Crystal  Space group  Functional  Cell volume per atom [A^3/atom]  observed
rhombohedral Ba8PtTe5 (barium platinum telluride)  No. 166  r2SCAN+rVV10  46.0  -
hexagonal HfTi2B6 (hafnium titanium boride)  No. 191  r2SCAN+rVV10  8.9  -
rhombohedral SnSc2Te3Se  No. 160  r²SCAN  30.3  -
CaB2O4  Pbcn  HSE06  11.2  volume 10.98 Å³/atom (diffraction)